Crystal, Space group, Case, Functional, Result, lab value
Cs2Hg3I8, Cm, -, DFT (PBEsol), volume 45 Å³/atom, "volume 45.23 Å³/atom (294 K, diffraction)"
Li(H2SeO3)(HSeO3), Pc, -, SCAN, lattice constant a 5.433 Å; lattice constant b 7.886 Å; lattice constant c 7.090 Å; cell angle β 122.70 degrees, -
half-Heusler MnPtSn, -, -, HSEsol, spin moment of Mn 4.33 μB, "ordered moment 3.52 μB (cubic half-Heusler, for Mn, 2 K, powder neutron diffraction)"
TmIn3, Pm-3m, -, revPBE+D3, volume 23 Å³/atom, volume 23.72 Å³/atom (diffraction)
Heusler Co2FeGa, -, -, AM05, lattice constant a 5.630 Å, a = 5.737 Å (L2_1)
zirconium triselenide, "P21/m, No. 11", -, DFT (r2SCAN), formation energy -1.2 eV/atom, -
RTP, "Pna21, No. 33", -, AM05, elastic constant C33 155 GPa; elastic constant C44 53.5 GPa; elastic constant C66 43.8 GPa, -
orthorhombic Ba2SiO4, Pnma, -, rVV10, lattice constant a 7.559 Å; lattice constant b 5.849 Å; lattice constant c 10.312 Å, "a = 7.507, b = 5.811, c = 10.22 Å (powder XRD, on the paper's own axes)"
tetragonal pentamolybdenum trisilicide, "I4/mcm, No. 140", -, BEEF-vdW, magnetic moment 0.0 μB/atom, -
Ba3GeS5, "Pnma, No. 62", -, MS2, lattice constant a 12.062 Å; lattice constant b 9.574 Å; lattice constant c 8.642 Å, "a = 12.053, b = 9.55, c = 8.598 Å (296 K, diffraction, on the paper's own axes)"
Na3Li(SO4)2·6H2O, R3c, -, vdW-DF2, computed least direct gap 4.73 eV, -
MgAl2O4 spinel, Fd-3m, on the r2SCAN structure, HLE17, computed least direct gap 6.53 eV, -